DFT results

At the DFT-r2SCAN level, intermetallic Ir2CoAl3 (P4/mmm) shows a volume of 12.8 Å3/atom. According to DFT-r2SCAN, ordered Cs0.5K0.5CdAs0.5P0.5 (C2/m) has a volume of 31.3 Å3/atom. According to DFT-HSE06, V2CSi (Pmn21) has a volume of 11.3 Å3/atom. According to DFT-r2SCAN, W2TiC2Si (Amm2) has a volume of 12.3 Å3/atom. According to DFT-PBEsol, intermetallic Ir2NiAgAl4 (Cmmm) has a volume of 13.6 Å3/atom. According to DFT-r2SCAN, intermetallic Ta3Cr (P4/mmm) (-2% isotropic strain within the (100) plane) has a volume of 16.1 Å3/atom. According to DFT-r2SCAN, TiMoSi2 (Pmn21) has a volume of 14.4 Å3/atom. At the GAM level, intermetallic CaAgAuIn (F-43m) shows a volume of 23.1 Å3/atom. At the DFT-HSE06 level, ordered Zr0.5Ti2.5GaN (Amm2) shows a volume of 14.0 Å3/atom. According to PET-MAD-S 1.6 (machine-learned potential), BeZnSe2 (beryllium zinc selenide) (I-42d) has a volume of 19.7 Å3/atom. According to WC, CdZn5S4Se2 (P3m1) (at 0.5 GPa) has a volume of 20.9 Å3/atom. According to optPBE-vdW, Ba2LuPO6 (Fm-3m) has a volume of 13.0 Å3/atom. At the DFT-r2SCAN level, CdPbSSe (P-6m2) shows a volume of 24.9 Å3/atom. According to MACE-MPA-0 (machine-learned potential), ordered Mg0.25Cd0.5Zn0.25O (R3m) has a volume of 14.6 Å3/atom. According to DFT-PBEsol, LiO (dilithium peroxide) (P42/mnm) (at p = 3 GPa) has a volume of 9.1 Å3/atom. Experimentally, LiO (P63/mmc) at ambient pressure has a volume of 8.47 Å³/atom (diffraction). At the SevenNet-l3i5 (machine-learned potential) level, rutile germanium(IV) oxide (uniaxial [001] strain of -0.8%) shows a volume of 9.7 Å3/atom. In the lab, unstrained GeO2 (P42/mnm) shows a volume of 9.26 Å³/atom (diffraction).